Crystal, Space group, Case, Functional, Remark, Mean atomic volume [A^3/atom], lab value
Ba₂Lu₂O₅, "P4/mmm, #123", -1.5% biaxial strain in the (001) plane, r2SCAN+D4, -, 16.8, -
Zr₆Sn₂O, "P3̄m1, #164", -, MACE-MPA-0 (machine-learned potential), -, 20.0, -
Sr₂MgCu, "P4mm, #99", -, OFR2, -, 30.7, -
La3P2S, P-3m1, -, MACE-MPA-0 (machine-learned potential), -, 27.0, -
ordered InAs₀.₂₅P₀.₂₅Sb₀.₅, "I4̄, #82", +1% uniaxial strain along [001], DFT-LDA, -, 29.7, -
Ba₂MgAl₂O₆, "R3̄m, #166", -, r2SCAN meta-GGA, -, 14.7, -
RbNaZnF6, P312, -, r2SCAN+SOC, -, 17.5, -
ordered In₀.₅Ga₀.₅Sb₀.₅As₀.₅, "Pmc2₁, #26", -, PET-OMat-S (machine-learned potential), -, 29.8, -
FeIrSi2, P4/mmm, -, MACE-MPA-0 (machine-learned potential), doubtful: it relaxed to a cell whose proportions differ from the given one's by over 8%, 12.0, -
YNi, "P2₁/m, #11", -, HSE06 hybrid DFT, doubtful: it relaxed to a cell whose proportions differ from the given one's by over 8%, 20.0, YNi (Pnma): volume 20.34 Å³/atom (diffraction)
ordered HgSe₀.₂₅Te₀.₇₅, "Pm, #6", -, r2SCAN meta-GGA, -, 34.0, -
Pt₂CuB, "Imma, #74", -, r2SCAN meta-GGA, -, 12.8, -
Zr4GeSi, I422, -3% biaxial strain in the (100) plane, MS-B86bl, -, 18.9, -
1T-zirconium disulphide, -, -, rev-vdW-DF2, doubtful: two programs disagree under rev-vdW-DF2, 22.4, -
ZrHfGe2Sb2, P4mm, -, HISS, -, 20.6, -
W₂TaSi₆, "Fmmm, #69", -, DFT (PBEsol), -, 13.7, -
ordered AlP₀.₂₅As₀.₅Sb₀.₂₅, "R3m, #160", at 1.5 GPa, PET-OMAD-S (machine-learned potential), -, 23.1, -
ZrTaIrSi₂, "F222, #22", -, HSE06 hybrid DFT, doubtful: it relaxed to a cell whose proportions differ from the given one's by over 8%, 16.6, -
cadmium dichloride (CdCl₂), "P4₂/mnm, #136", -, DFT (PBEsol), -, 24.9, CdCl2 (R-3m): volume 24.94 Å³/atom (diffraction)
Cr₄Ru, "I4/m, #87", -2% biaxial strain in the (001) plane, DFT (PBEsol), -, 11.4, -
magnesium gallium selenide (MgGa₂Se₄), "P4̄2m, #111", -, PBEsol+D3, -, 24.4, -
B₂NP, "Pmc2₁, #26", -, rSCAN, -, 8.6, -
BaNi₃, "R3̄m, #166", +1% uniaxial strain along [0001], r2SCAN meta-GGA, -, 19.4, -
TaNb3C3, R3m, -, HSE12s, -, 12.2, -